Computed values

We ran r2SCAN+D3(BJ) on trigonal InB₂N₂P in P3m1 and found that its a-axis length is 2.658 Å, its lattice parameter c is 9.937 Å, its crystal density is 5.338 g/cm3 and its avg. NN distance r_NN is 1.787 Å.
We ran GGA-PBE on 8H-silicon carbide and found that its a-axis length is 3.095 Å, its lattice parameter c is 20.24 Å, its crystal density is 3.171 g/cm3 and its avg. NN distance r_NN is 1.895 Å. Measurements on it find a = 3.079, c = 20.147 Å (8H). Measurements on SiC (phase not stated) find a density of 3.21 g/cm³ (pore-free).
When monoclinic ZnI₂O₆ in P2₁ ((001) biaxial strain, ε = +0.75%) is calculated with r²SCAN, the a-axis length is 5.538 Å, the unit cell dimension b is 5.158 Å, the lattice parameter c is 9.372 Å, the crystal density is 5.152 g/cm3, the avg. NN distance r_NN is 1.846 Å and the shortest center-to-vertex distance in the O coordination polyhedron is 1.819 Å. Experimentally, ZnI2O6 (P21) has a = 10.931, b = 5.126, c = 10.929 Å (single crystal, single-crystal X-ray diffraction, on the paper's own axes). Experimentally, unstrained ZnI2O6 (phase not stated) has a density of 5.063 g/cm³ (278 K).
We ran GGA-PBE on orthorhombic PtPdSi₂ in Pmn2₁ and found that its a-axis length is 3.580 Å, its unit cell dimension b is 5.620 Å, its lattice parameter c is 6.049 Å, its crystal density is 9.761 g/cm3, its avg. NN distance r_NN is 2.443 Å and its shortest center-to-vertex distance in the Si coordination polyhedron is 2.433 Å.